According to r2SCAN+rVV10, NaZn2GaSe4 (space group I-42m, No. 121) has an O2 uptake by weight in the first reaction step of 3.2 %. According to r2SCAN, ZrFe3 (space group P63/mmc, No. 194) has a magnetic moment increase Δμ/μ under 1% tensile volumetric strain of 0.93 %. According to r2SCAN+U, GaVO3 (space group P63/mmc, No. 194) has an atomic volume of 10.4 Å³/atom. According to r2SCAN, HfVSi (space group I4/mmm, No. 139) has a theoretical density of 8.95 g/cm³, an energy relative to competing phases of 18 meV atom⁻¹, a cohesive energy E_c of 6.00 eV atom⁻¹ and a DOS at E_F of 0.41 per eV per atom. According to r2SCAN, SrCuTeF (space group P21/m, No. 11) (ISPIN = 1) has a theoretical density of 5.97 g/cm³ and a cohesive energy E_c of 4.33 eV atom⁻¹. According to r2SCAN, the (111) surface of Mg3InN (space group Pm-3m, No. 221) has a work function φ of 4.13 eV. According to r2SCAN, RuRh (space group P-6m2) has a theoretical density of 12.46 g/cm³, an energy relative to competing phases of 40 meV atom⁻¹, a cohesive energy E_c of 5.84 eV atom⁻¹ and a DOS at E_F of 1.05 per eV per atom. At the diffusion Monte Carlo on cohesion (with LDA's fixed nodes) level, Ba4AlSbO8 (space group Cmmm, No. 65) shows an atomisation energy per atom calculated with diffusion QMC of 5.36 eV atom⁻¹. At the r2SCAN level, Mn2Fe3Ga3 (space group Cm, No. 8) shows a net spin moment of 0.00 Bohr magnetons per atom. At the diffusion Monte Carlo on cohesion (with LDA's fixed nodes, against r2SCAN) level, Ca4ZrN4 (space group P-1, No. 2) shows a cohesive energy correction ΔE_coh from diffusion quantum Monte Carlo of -0.03 eV atom⁻¹. At the AFQMC on cohesion (with the RPA's size correction) level, zinc-blende BP (space group F-43m, No. 216) shows an E_coh (AFQMC) of 5.26 eV atom⁻¹ and a fraction of the cohesive energy due to electron correlation of 35 %. In experiments on it, the cohesive energy is 5.14 eV per atom (with the zero-point energy taken out). At the r2SCAN+U level, YCoW2O8 (space group P2, No. 3) (remark: the magnetic order is undecided) shows a net spin moment of 0.00 Bohr magnetons per atom. According to AMSET (on r2SCAN's bands), Ga2SiTe (space group I-42d, No. 122) has an electron mobility in the cell of 273.9 cm² V⁻¹ s⁻¹ and a hole drift mobility in the PV cell of 300.0 cm² V⁻¹ s⁻¹. At the r2SCAN level, HfNbInC (space group P63mc, No. 186) shows a theoretical density of 9.99 g/cm³, an energy relative to competing phases of 2 meV atom⁻¹, a cohesive energy E_c of 6.38 eV atom⁻¹ and a DOS at E_F of 0.28 per eV per atom. According to r2SCAN+DMFT at 600 K with a fixed double counting, Fe4Al3Ge (space group Pmmm, No. 47) has a magnetic-ion share of the DMFT DOS at the gap edge where that share is smaller (0 if gapless or if a wide band sets the gap) of 0.00 %. According to r2SCAN, InGa2AlO6 (space group C2/c) has a theoretical density of 5.69 g/cm³, an energy relative to competing phases of 38 meV atom⁻¹ and a cohesive energy E_c of 5.17 eV atom⁻¹. At the r2SCAN+U level, CuFeO(PO4) (space group Pnma) shows a theoretical minimum direct band gap of 1.53 eV. At the r2SCAN level, the (110) surface of B2 NiAl (ISPIN = 1) shows a surface energy per unit area of 1.78 J/m^2. According to r2SCAN, CaAg4Al2 (space group I4/mmm, No. 139) has a theoretical density of 6.73 g/cm³, an energy relative to competing phases of 14 meV atom⁻¹, a cohesive energy E_c of 3.19 eV atom⁻¹ and a DOS at E_F of 0.29 per eV per atom. At the diffusion Monte Carlo on cohesion (with LDA's fixed nodes, against r2SCAN) level, zinc-blende AlAs (space group F-43m, No. 216) shows a cohesive energy correction ΔE_coh from diffusion quantum Monte Carlo of -0.03 eV atom⁻¹. At the r2SCAN level, TmCrB4 (space group Pbam, No. 55) shows a theoretical density of 7.65 g/cm³, an energy relative to competing phases of -132 meV atom⁻¹ and a DOS at E_F of 0.04 per eV per atom. According to r2SCAN+U+rVV10, Cu3MgV4O14 (space group P1, No. 1) has an enthalpy of formation of -1.98 eV atom⁻¹. At the r2SCAN level, TlAl(CO3)2 (space group R-3, No. 148) shows a theoretical density of 4.81 g/cm³, an energy relative to competing phases of -46 meV atom⁻¹ and a cohesive energy E_c of 5.65 eV atom⁻¹. According to r2SCAN, the (01-18) surface of Sc2SeS (space group R3m, No. 160) has a surface energy per unit area of 1.00 J/m^2. According to r2SCAN, AlSi2P (space group I-42d, No. 122) has a modulus of rigidity of 54 GPa and a Young's modulus of elasticity of 132 GPa. According to r2SCAN, the (111) surface of Ag2Au2In (space group C2/c, No. 15) has a surface energy per unit area of 0.87 J/m^2. According to the RPA on formation and cohesion (on r2SCAN's orbitals), beta-SrCN2 has a RPA atomization energy per atom of 5.42 eV atom⁻¹ and a formation energy from exact exchange plus RPA correlation (EXX+RPA) of -0.88 eV atom⁻¹. Experiment gives SrCN2 (phase not stated) a formation enthalpy of -72.5 kcal/mol (298 K). According to r2SCAN+U+rVV10, LiVHP3O10 (space group Pca21, No. 29) has an atomic volume of 12.7 Å³/atom. According to r2SCAN, Li2PbO3 (space group C2/c, No. 15) has a theoretical density of 6.97 g/cm³, an energy relative to competing phases of -36 meV atom⁻¹ and a cohesive energy E_c of 4.00 eV atom⁻¹. At the r2SCAN+rVV10 level, the (210) surface of Th2OsSn (space group Fm-3m) (remark: perhaps lowered by a distortion) shows a surface energy per unit area of 0.50 J/m^2. According to r2SCAN, Zr4ZnGa3 (space group Pmm2, No. 25) has a modulus of rigidity of 69.5 GPa and a Young's modulus of elasticity of 175 GPa. At the r2SCAN+U+rVV10 level, Cu3(SeO3)2F2 (space group C2/m) shows an atomic volume of 13.1 Å³/atom.